We ran r²SCAN+U on Ba2MoO5 [P212121, no. 19] and found that its mass density is 6.06 g cm⁻³ and its ΔE vs. competing phases is -33 meV per atom.
When LiCa4Ni3H12 [Im-3m] is calculated with r2SCAN, the elastic shear modulus is 54 GPa and the Young's modulus of elasticity is 134 GPa.
When Ba2Nb2O5 [P4/mmm, no. 123] is calculated with r²SCAN, for the best-conducting or the mean polarisation, the E_pl of the lowest plasmon mode (best-conducting or average polarization) is 2.53 eV.
We ran PBEsol on Hf2TiTc [Fm-3m, no. 225] and found that its mass density is 11.70 g cm⁻³, its ΔE vs. competing phases is 141 meV per atom and its electronic density of states at the Fermi level N(E_F) is 1.35 per eV per atom.
We ran r2SCAN on FeNiSb6 [Pn-3] (remark: without spin-orbit coupling) and found that its calculated band gap is 0.00 eV. Measurements on FeNiSb6 (alloy, Im-3) find a band gap of 0.16 eV (approximate).
We ran Boltzmann equation in r²SCAN+U on Mn3Ta2O8 [I41/a] (temperature: 300) and found that its mean relative phonon linewidth at room temperature (r2SCAN+U) is 25.0 %.
We ran r2SCAN on the (20-1) surface of Ga2Se5 [C2] and found that its surface energy is 0.04 J/m^2.
When arsenious sulfide [P63cm, no. 185] (temperature: 600, bands: hse06, doping: 21) is calculated with Boltzmann transport at a constant relaxation time (r²SCAN's bands fitted to HSE06's, with spin-orbit coupling), the Seebeck coefficient at 600 K and an electron concentration of 10²¹ cm⁻³ in the constant relaxation time approximation is -146 μV/K, the conductivity effective mass m*_c at 600 K for an electron concentration of 10²¹ cm⁻³ is 1.27 mₑ, the Fermi surface complexity factor at an electron concentration of 10²¹ cm⁻³ and 600 K is 3.5, the power factor S²σ at optimal electron doping at 600 K for a relaxation time of 10 fs is 47.8 μW/(cm K²), the n-type PF_max (best axis, 600 K, τ = 10 fs) is 50.3 μW/(cm K²) and the n-type power factor anisotropy at 600 K (best-axis peak over worst-axis value at the same doping) is 1.2.
When BiGeTe3 [Cmc21] is calculated with r²SCAN+rVV10, the E_f is -0.19 eV/atom.
When LaSn6Ru3IrTe6 [R-3] is calculated with r2SCAN, the calculated band gap is 0.47 eV.
When Sr6Mn5O16 [Cmce, no. 64] (temperature: 300) is calculated with r²SCAN+U, the r2SCAN+U BTE 4ph share of heat-carrying phonon scattering at room temperature is 11.8 % and the phonon mean free path at 50% cumulative lattice thermal conductivity at room temperature (BTE, r2SCAN+U) is 4.9 nm.
We ran HSE06 on CdInPS [Pmn21, no. 31] and found that its calculated minimum direct band gap is 1.51 eV, its calculated E_g (with SOC) is 1.51 eV, its mass density is 4.71 g cm⁻³ and its ΔE vs. competing phases is 16 meV per atom.
We ran Boltzmann equation in r²SCAN on beta-dimagnesium silicide (temperature: 300) and found that its isotropic average of the lattice thermal conductivity at room temperature at the r2SCAN level is 12.44 W/m·K, its minimum over directions of the lattice thermal conductivity κ_l at room temperature from r2SCAN Boltzmann transport is 12.44 W/m·K, its ratio of largest to smallest principal lattice thermal conductivity at room temperature from the phonon Boltzmann equation at the r²SCAN level is 1.00, its mean relative spectral width of the phonon modes at room temperature from Boltzmann transport theory at the r²SCAN level is 1.40 % and its wave-like tunneling fraction of the lattice thermal conductivity at room temperature from the Boltzmann transport equation with r2SCAN is 1.00 %. In experiments on it, the thermal conductivity is 7.9 W/(m K) (300 K).
We ran a fit to the RPA's screening (on r²SCAN's bands) on Be5O2N2 [P63/mmc, no. 194] and found that its inverse screening radius is 1.50 Å⁻¹.
We ran r²SCAN+rVV10 on GaSiAsSe [P63mc] and found that its calculated band gap is 1.04 eV.
When In2Ga3O7 [P21/m, no. 11] is calculated with r2SCAN, the E_f is -1.86 eV/atom.
We ran HSE06 on Ti3TaFe2NiIrAs4 [Pmm2, no. 25] and found that its calculated band gap is 1.06 eV.
We ran DD-RSH-CAM on Mg4Ti3O10 [P-1, no. 2] and found that its offset of the lowest direct gap above the band gap calculated with DD-RSH-CAM is 0.15 eV.
When Cu3Hg2Ga3Ge4Te16 [P-4] (temperature: 600, bands: hse06, carriers: electrons, doping: 19) is calculated with AMSET without the carriers' screening of phonons (r²SCAN's bands fitted to HSE06's, with spin-orbit coupling), the AMSET-predicted Seebeck coefficient α at 600 K for 10¹⁹ cm⁻³ electron doping is -409 μV/K, the n-type PF_max at 600 K calculated with AMSET is 15.5 μW/(cm K²), the (S²σ)_max along the best-performing axis (n-type, T = 600 K, AMSET) is 20.6 μW/(cm K²), the best-to-worst-axis S²σ ratio at 600 K from AMSET, at the electron concentration that maximizes the best-axis S²σ is 3.7 and the zT_max (n-type, 600 K, assumed κ_lat) is 0.69.
When Al4Si3O12 [C2/m, no. 12] is calculated with HSE06, the E_f is -2.92 eV/atom.
We ran r²SCAN+rVV10 on AgCuHgGeTe4 [I-4, no. 82] and found that its daylight transmittance at a film thickness of 10 nm is 49 %, its −ε′/ε″ (633 nm) is 0.00, its 633 nm reflectivity is 30 %, its difference in reflectivity between polarization directions at a wavelength of 633 nm is 2 points and its a* minus b* in the CIE L*a*b* colour space is 3.0.
When ZrNbAl6 [Fm-3m, no. 225] is calculated with r2SCAN, the bulk modulus K is 122 GPa.
We ran r2SCAN on Be2Si8C9 [P-4m2, no. 115] and found that its mass density is 3.14 g cm⁻³, its ΔE vs. competing phases is 15 meV per atom and its atomisation energy per atom is 6.26 eV/atom.
We ran r²SCAN+U with the gap of HSE06, with independent particles on NbVO4 [C2/m] and found that its 193 nm k value of the film is 0.75 and its n (film, λ = 193 nm) is 2.81.
We ran r2SCAN on beryllium orthosilicate [Pnma, no. 62] and found that its elastic shear modulus is 100 GPa and its Young's modulus of elasticity is 241 GPa. Experimentally, Be2SiO4 (phenacite, R-3) has a shear modulus of 98.9 GPa (single crystal, 298 K, isotropic average).
We ran r²SCAN+U on LiTlFe4O8 [F-43m, no. 216] and found that its E_f is -1.58 eV/atom.
When Cr2TiO5 [C2/c, no. 15] is calculated with HSE06, the calculated minimum direct band gap is 3.22 eV.
When Na2AgCu3O6 [C2/m] (temperature: 300) is calculated with Boltzmann equation in PET-MAD, on a structure that the potential relaxed and DFT didn't, the MLIP-BTE ⟨κ_lat⟩ at room temperature is 10.31 W/m·K, the MLIP-BTE lattice thermal conductivity κ_L in the best-conducting direction at room temperature is 25.57 W/m·K, the lattice thermal conductivity along the least conductive direction at room temperature (BTE, machine-learned potential) is 2.50 W/m·K, the κ_L anisotropy (max/min) at room temperature from the phonon BTE with an ML potential is 10.22, the average isotopically pure lattice thermal conductivity at room temperature (BTE, machine-learning potential) is 10.39 W/m·K and the average phonon linewidth-to-frequency ratio at room temperature from the Boltzmann transport equation with a machine-learned interatomic potential is 2.30 %.
When CaS [F-43m] is calculated with vdW-DF3-opt2, the V/N is 30.4 Å3/atom. In the lab, CaS (Fm-3m) shows a volume of 23.03 Å³/atom (diffraction).
We ran r2SCAN on rutile niobium(IV) oxide and found that its bulk modulus K is 254 GPa. In experiments on NbO2 (distorted rutile (alpha), I41/a), the bulk modulus is 230 GPa (powder, equation of state from x-ray diffraction).
When Li3PtGe2 [I41/amd, no. 141] is calculated with r2SCAN, the mass density is 7.11 g cm⁻³, the ΔE vs. competing phases is -33 meV per atom, the atomisation energy per atom is 3.60 eV/atom and the electronic density of states at the Fermi level N(E_F) is 0.23 per eV per atom.
When LiAgB2S4 [I-4, no. 82] is calculated with r2SCAN, the mass density is 3.54 g cm⁻³, the ΔE vs. competing phases is 32 meV per atom and the atomisation energy per atom is 4.20 eV/atom.